Computed values

rSCAN gives ZrMo3Fe3Sn6 (space group Cmm2) an electronic DOS in a window of about ±0.4 eV centered on the Fermi energy of 0.497 states/eV per atom, a spin polarization near EF of -12.57 % and a largest local magnetic moment (spin contribution) of 2.795 μB.
PBEsol gives Ba3ZrTi2O9 (space group Pmm2) (at 2.5 GPa) a unit-cell parameter a of 4.036 angstrom, a lattice constant b of 11.98 angstrom, a unit-cell edge length c of 4.093 angstrom, a ρ of 6.234 g/cc, a mean nearest-neighbour (NN) spacing of 2.109 angstrom and a shortest O nearest-neighbour distance of 1.839 angstrom.
PBE+U gives LiCdNi2F7 (space group Imma) a largest local magnetic moment (spin contribution) of 1.830 μB.
PBE predicts that SrAl2TiO6 (space group P4/mmm) has a hole eff. mass (directional harmonic avg.) of 0.636 m_e, a VRH shear modulus G of 117.6 GPa, an E_Hill of 290.9 GPa, a second-order elastic constant C11 of 328.6 GPa and a second-order elastic constant C12 of 138.5 GPa.
PBE+D3(BJ) gives Li2PbSiO4 (space group Pmmm) a unit-cell parameter a of 2.791 angstrom, a lattice constant b of 4.214 angstrom, a unit-cell edge length c of 7.169 angstrom, a ρ of 6.167 g/cc and a mean nearest-neighbour (NN) spacing of 1.950 angstrom.
rev-vdW-DF2 gives WMo3Te8 (space group Imm2) (-1% uniaxial strain along [100]) a strain energy of 1.013 meV per atom and a uniaxial stress σ (positive in tension) of -1.248 GPa.
WC predicts that FeCo2Pt3Ni2 (space group P4mm) (remark: doubtful: it includes the strain energy of another functional's geometry) has a formation enthalpy of -0.05 eV atom⁻¹.
PBEsol predicts that Ca2RuO4 (space group Cmce) (+1% biaxial strain in the (001) plane) (remark: doubtful) has a volume of 12.3 Å³ per atom. Experimentally, unstrained Ca2RuO4 (Pbca) has a volume of 12.69 Å³/atom (diffraction).
optB88-vdW predicts that Sn3PbSe2Te2 (space group I4/mmm) (-3% biaxial strain in the (001) plane) has a volume of 30.0 Å³ per atom.
rev-vdW-DF2 predicts that PbCdTe2 (space group Cm) has a Te-site bond length averaged over the 5 nearest neighbours of 3.132 angstrom.
LDA predicts that Sb2Te3 (space group Immm) has an electronic DOS in a window of about ±0.2 eV centered on the Fermi energy of 0.616 states/eV per atom.
PBE+U gives Eu2Pt3Si5 (space group Ibam) a largest local magnetic moment (spin contribution) of 6.670 μB.
RPBE gives Cu2InAlO4 (space group C2/m) a theoretical minimum direct energy gap of 0.888 eV.
PBE gives CdSnTe2 (space group Cmmm) (+1.5% shear strain between [010] and [001]) a strain energy of 0.331 meV per atom and a shear stress τ of 0.231 GPa.
r2SCAN+rVV10 gives MgSn2O3 (space group P2_1/m) (-1.2% uniaxial strain along [010]) a theoretical band gap Eg of 1.64 eV.
r2SCAN predicts that SnGeSe2 (space group R-3m) has a volume of 24.7 Å³ per atom.